DFT results

r2SCAN+rVV10 predicts that tetragonal CsRh4Pd4Zn2As4 (space group P4/mmm) has a magnetic moment per atom of 0.00 μ_B/atom.
hybrid DFT (HSE06) predicts that orthorhombic RhSn12Ge2TaO32 (space group Fmmm) has a magnetic moment per atom of 0.00 μ_B/atom.
optB86b-vdW predicts that triclinic Mo3SClF23 (space group P1) has a magnetic moment per atom of 0.00 μ_B/atom.
DFT (r2SCAN) predicts that tetragonal Be3WN4 (space group I-42m) has a magnetic moment per atom of 0.00 μ_B/atom.
r2SCAN+rVV10 predicts that AgMg3GaTe5 (space group C222) has a magnetic moment per atom of 0.00 μ_B/atom.
DFT (r2SCAN) gives monoclinic Hf5TiC6 (space group C2/m) a magnetic moment per atom of 0.00 μ_B/atom.
r2SCAN+rVV10 predicts that monoclinic Al15GeTe8S16 (space group Cm) (remark: the magnetic order is undecided) has a magnetic moment per atom of 0.03 μ_B/atom.
DFT (r2SCAN) gives tetragonal Ca7LaW7SbO32 (space group P-4) a magnetic moment per atom of 0.00 μ_B/atom.
DFT (r2SCAN) gives rhombohedral Nd16O25 (space group R3) (remark: 4f moments left out; the magnetic order is undecided) a magnetic moment per atom of 0.05 μ_B/atom.
DFT (r2SCAN) gives monoclinic Pd11Ag24Te (space group Cm) a magnetic moment per atom of 0.00 μ_B/atom.
When CuCr2Se4 (Fd-3m) is measured, the saturation moment per atom is 0.7157 μB (single crystal, magnetization). DFT (r2SCAN) predicts that cubic CuCr2Se4 (space group Fd-3m) has a magnetic moment per atom of 0.75 μ_B/atom.
DFT (r2SCAN) predicts that monoclinic ScAlB2O6 (space group C2/c) has a magnetic moment per atom of 0.00 μ_B/atom.